DFT results

tetragonal CoFe3NiPd (P4mm) by rMS-RPBEl → magnetic moment 1.94 μB per atom
cubic Mg6O8Sn (Fm-3m), -1.5% (001) biaxial strain by HSE06 → electron effective mass 0.36 electron masses
rhombohedral F3InK (R-3) by PBEsol (remark: doubtful) → electron effective mass 0.66 electron masses
Zr3W2 (I4/mmm), -0.8% uniaxial strain along [001] by BLYP → density of states within about 0.2 eV of the Fermi level 1.457 states/eV per atom
monoclinic C28H20N2O2S2 (P21/c), external pressure of 2 GPa by SCC-DFTB+LJ (tight binding) → theoretical smallest direct gap 1.363 eV
cubic FeNb6Rh (Pm-3) by WC → volume 16.3 Å³ per atom
triclinic AgAuCaSeSiTe3 (P1) by TASK → hole mass (harmonic mean over directions) 0.707 m_e
orthorhombic Pb3S3SeZn (Pmmm) by HSE06 → density of states within about 0.2 eV of the Fermi level 0.012 states/eV per atom
trigonal AlAs4Ga5Sb2 (P3m1), (0001) biaxial strain, ε∥ = +2.4%, ε⊥ = 0 by PET-OMat-S (machine-learned potential) → energy relative to the unstrained cell 11.89 meV/atom, mean in-plane stress, positive in tension 2.870 GPa
Ta3Rh (Cmcm) by PET-OMat-S (machine-learned potential) → formation energy -0.22 eV per atom
In2Te3 (I41md) by HSE06 → theoretical smallest direct gap 2.072 eV, hole mass (harmonic mean over directions) 0.346 m_e; vs experiment: In2Te3 (F-43m): smallest direct gap 1.14 eV (298 K); In2Te3 (α, F-43m): hole mass 1.23 m_e (334 K, Hall effect)
orthorhombic Al3Ti2W (Amm2) by r2SCAN → formation energy -0.27 eV per atom
orthorhombic CuIrMoW (Pmm2), -1% [010] uniaxial strain by PBEsol → volume 14.1 Å³ per atom
triclinic C14H14N4O6 (P-1) by PET-OMat-S+D3(BJ) (machine-learned potential) → volume 8.8 Å³ per atom; vs experiment: volume 9.58 Å³/atom (150 K, diffraction)
tetragonal MnNi3Pd (I4mm) by HSE06 → magnetic moment 1.31 μB per atom
orthorhombic Ba3OSi (Imma) by r2SCAN → shear modulus (Hill average) 15.22 GPa, Young's modulus (Hill average) 40.70 GPa, Poisson's ratio (Hill average) 0.337, longitudinal speed of sound in a polycrystal 3.549 km/s, transverse speed of sound in a polycrystal 1.760 km/s
tetragonal HgPbTe3Zn (I4mm) by SCAN → density of states within about 0.2 eV of the Fermi level 0.496 states/eV per atom
tetragonal CS2 (P42/mnm), external pressure of 0.5 GPa by LDA → volume 22.0 Å³ per atom
tetragonal InPu2Rh2 (P4/mbm), +2.4% [100] uniaxial strain by PBEsol → magnetic moment 1.96 μB per atom
trigonal Ag6Al2IrNi3 (P3m1) by LDA (remark: doubtful: it includes the strain energy of another functional's geometry) → formation energy 0.11 eV per atom
wurtzite AlN (P63mc), sheared by +2.25% between the [11-20] and [1-100] axes by MEAM (force field) → energy relative to the unstrained cell 1.004 meV/atom, shear stress 1.272 GPa
tetragonal HfK2O6Ta (P4/mmm) by LDA → density of states within about 0.2 eV of the Fermi level 0.532 states/eV per atom
CuInSbS4 (Imma) by TASK → density of states within about 0.4 eV of the Fermi level 0.282 states/eV per atom
rhombohedral CaO4U (R-3m) by PBEsol → hole mass (harmonic mean over directions) 1.692 m_e